tetragonal Co$_3$Nb [I4/mmm] / DFT (PBEsol) / total magnetic moment per atom 0.47 μB per atom; vs experiment: Co3Nb (C15, Fd-3m): saturation moment per atom 0.128 μB
CaIrO3 [P6322], +0.5% biaxial strain in the (0001) plane / HSE06 hybrid DFT / V/N 13.6 Å³ per atom; vs experiment: unstrained CaIrO3 (Cmcm): volume 11.34 Å³/atom (diffraction)
monoclinic TiCs$_2$F$_2$I$_4$ [C2/m] / DFT (PBEsol) / formation energy from the elements -1.98 eV per atom
trigonal Ni$_4$Pt$_3$Ge$_4$ [P3m1] / MACE-MPA-0 (machine-learned potential) (remark: without LO-TO splitting) / top zone-centre optical mode 270 1/cm